Computed values

At the PET-OMat-S (machine-learned potential) level, MoRu2Al (space group Fm-3m, cubic) shows an enthalpy of formation of -0.31 eV per atom.
According to DFT-PBEsol, ZrSiC2 (space group P3m1, trigonal) (remark: doubtful: it includes the strain energy of another functional's geometry) has an enthalpy of formation of -0.05 eV per atom.
At the DFT-PBE level, TlInGeCl3I3 (space group R3m, rhombohedral) shows an enthalpy of formation of -0.65 eV per atom.
At the PET-OMat-S (machine-learned potential) level, MgZnCd6S3Se5 (space group Cm) shows an enthalpy of formation of -0.72 eV per atom.
According to MACE-MPA-0+D3(BJ) (machine-learned potential), SrSnO3 (space group Imma, orthorhombic) has an enthalpy of formation of -2.51 eV per atom.
At the DFT-PBEsol level, KO3Cl phase II (space group R3m) shows an enthalpy of formation of -0.84 eV per atom. In the lab, KO3Cl (P21/m) shows a formation enthalpy of -397.7 kJ/mol (298.15 K, National Bureau of Standards evaluation of thermochemical measurements).
At the SevenNet-0 (machine-learned potential) level, BiSb3Se2Te4 (space group Pm, monoclinic) shows an enthalpy of formation of -0.22 eV per atom.
At the RPBE level, TiTa (space group Cmmm, orthorhombic) (remark: doubtful: it includes the strain energy of another functional's geometry) shows an enthalpy of formation of 0.10 eV per atom.
At the PBE+D3(BJ) level, Ba2HF3 (space group R3m, rhombohedral) (remark: doubtful: it includes the strain energy of another functional's geometry) shows an enthalpy of formation of -3.25 eV per atom.
At the DFT-PBEsol level, ZnCd2Sn3O6 (space group Cm) shows an enthalpy of formation of -1.28 eV per atom.
At the MACE-MPA-0 (machine-learned potential) level, Al2GaP2As (space group Imm2, orthorhombic) shows an enthalpy of formation of -0.52 eV per atom.
At the MACE-MPA-0 (machine-learned potential) level, HfTiC (space group Cmmm, orthorhombic) shows an enthalpy of formation of -0.66 eV per atom.